First-principles data

formula; symmetry; case; theory; remark; result; expt.
Ti₃C₂Si; P6₃/mmc; neutral antisite C on the Si sublattice, 48-atom cell; DFT-PBEsol; -; "average nearest-neighbor outward relaxation at the defect site -0.049 Å; max. displacement of host atoms 0.173 Å"; -
LiCuBr₂; Pmn2₁; (100) surface, 6.0 Å film; DFT-PBE; doubtful: it includes the strain energy of another functional's geometry; surface energy 0.06 J/m²; -
lithium borocarbide; P6₃/mmc; (112̄0) surface, 6.9 Å film; DFT (r2SCAN); -; CBM depth below vacuum 3.29 eV; -
Li₅CuCl₆; P3m1; substitutional Na on the Li site (site 2 of 5), 1 in 15; DFT-PBE; -; "lattice parameter a 3.944 Å; lattice constant c 19.02 Å; average nearest-neighbor distance at the 4-coordinate dopant site 2.642 Å; per-atom volume change ΔV/V0 1.973 %"; -
cubic gallium arsenide; -; -; DFT-PBE; doubtful: the gap is so narrow that the bands may be crossed or inverted; calculated bandgap 0.06 eV; band gap 1.42 eV (sphalerite, 298 K)
Ni₃Sn; Pmmn; (100) surface, 10.5 Å film; DFT-PBEsol; -; work function Φ 4.85 eV; -
TaNb2CN2; Immm; neutral Nb vacancy, 30-atom cell; DFT (r2SCAN); doubtful: the cells may differ in a second way, such as a distortion that only some of them made, so their differences needn't come from the stated change; "average nearest-neighbor outward relaxation at the defect site 0.025 Å; max. displacement of host atoms 0.169 Å"; -
Au₂Ag₃Pd₃In₂; Pm; -; DFT-PBEsol; -; "D_calc 12.38 g/cm³; mean nearest-neighbour distance 2.761 Å; lattice parameter a 5.013 Å; unit-cell edge length b 3.032 Å; lattice constant c 11.26 Å; cell angle beta (conventional cell) 96.88 °"; -
ordered Mg₀.₅Zn₀.₅O; R3̄m; (112̄0) surface, 6.1 Å film; DFT-PBE; -; CBM depth below vacuum 3.91 eV; -
HfSSe; P2/m; 2D slab, 1 layer; DFT-PBEsol; -; IP 5.73 eV; -
ordered Cs₀.₅K₀.₅F; P4/mmm; (110) surface, 8.6 Å film; DFT (r2SCAN); -; "mean nearest-neighbour distance 2.738 Å; film thickness measured between the outermost atomic centers 6.103 Å; smallest interatomic separation 2.581 Å"; -
InGaS₃; R32; -; PET-MAD-S 1.6 (machine-learned potential); -; "second-order elastic constant C44 18.54 GPa; Hill-averaged Poisson ratio 0.364; aggregate compressional wave velocity VP 5.160 km s⁻¹; S-wave velocity of the polycrystalline material 2.388 km s⁻¹; Debye characteristic temperature from elastic data 294.2 K"; -
TiPdSi2; P21/m; Nb substituting for Ti, 12.5% Nb; DFT-PBEsol; doubtful: the average over energy may be far from the value at the Fermi level itself, and can even change the other way; density of states within about 0.4 eV of the Fermi energy 0.406 states/eV per atom; -
β-gold monoselenide; -; (010) surface, 5.6 Å film; DFT-PBE; -; density of states within about 0.2 eV of the Fermi energy 0.445 states/eV per atom; -
TaNbC2; R-3m; neutral H interstitial, 28-atom cell; DFT-PBE; -; density of states within about 0.4 eV of the Fermi energy 0.313 states/eV per atom; -
CoPt2Ni3; -; (100) film, about 13 Å thick (on the ordered crystal's own axes), with Al for the outermost Pt; DFT-PBE; -; "density of states within about 0.2 eV of the Fermi energy 1.135 states/eV per atom; spin polarisation in the vicinity of the Fermi level -59.57 %; maximum spin magnetic moment on a single atom 1.904 μB"; -
SnGe₄Si; Imm2; (100) surface, 6.1 Å film, hydrogen-capped; DFT-PBEsol; -; γ (relative to bulk and molecular H₂) 0.331 J/m²; -
lanthanum yttrium oxide; P3m1; (112̄0) surface, 7.6 Å film; DFT-PBE; -; "mean nearest-neighbour distance 2.225 Å; film thickness measured between the outermost atomic centers 5.987 Å; smallest interatomic separation 2.154 Å"; -
rock-salt lithium chloride; Fm3̄m; -; PBE0; -; "calculated max. energy gap near EF 8.585 eV; calculated electronic gap between occupied and empty levels 8.585 eV"; band gap 9.5 eV (NaCl structure, approximate value)
lithium thiogallate; P3̄m1; (101̄0) surface, 18.3 Å film; DFT-PBEsol; -; calculated bandgap 1.32 eV; bulk LiGaS2 (orthorhombic Pna21): band gap 4.15 eV (single crystal, optical absorption)
Ge3SiO8; P2/m; N substituting for O (site 3 of 4), 12.5% N; DFT-PBE; -; "lattice parameter a 4.447 Å; unit-cell edge length b 2.872 Å; lattice constant c 8.915 Å; average nearest-neighbor distance at the 3-coordinate dopant site 1.897 Å; per-atom volume change ΔV/V0 1.833 %"; -
Ni3Te2; P21/m; (010) surface, 3.8 Å film; DFT (LDA); -; density of states within about 0.2 eV of the Fermi energy 0.910 states/eV per atom; -
Li₂ScAg₂; C2/m; (110) surface, 3.5 Å film; DFT-PBE; -; work function Φ 2.79 eV; -
Ba2LaTaO6; R-3; neutral O vacancy, 40-atom cell; DFT-PBEsol; -; "average nearest-neighbor outward relaxation at the defect site 0.042 Å; max. displacement of host atoms 0.315 Å"; -